## AsFNbO7Ta in Amm2, orthorhombic
SevenNet-l3i5 (machine-learned potential) results
energy of formation: -2.18 eV per atom

## GeHfNi in P-62m, hexagonal
MS-PBEl results
remark: doubtful: it includes the strain energy of another functional's geometry
energy of formation: -0.74 eV per atom

## Ge4TaZr5 in P4/m, tetragonal
GAM results
energy of formation: -0.75 eV per atom

## AlNiScZn in F-43m, cubic
r²SCAN+rVV10 results
energy of formation: -0.51 eV per atom

## In8Bi2AsP3 in Pm
PET-MAD-S 1.6 (machine-learned potential) results
energy of formation: -0.08 eV per atom

## NbPtS4 in P2/m, monoclinic
r²SCAN+D3(BJ) results
energy of formation: -0.75 eV per atom

## Co3PtNi2 in P3m1
MS-PBEl results
remark: doubtful: it includes the strain energy of another functional's geometry
energy of formation: 0.01 eV per atom

## IrSi in P21/c
r²SCAN+D3(BJ) results
remark: doubtful: it includes the strain energy of another functional's geometry
energy of formation: -0.70 eV per atom
experiment: IrSi (Pnma): formation enthalpy -128.8 kJ/mol (powder, high-temperature direct synthesis calorimetry)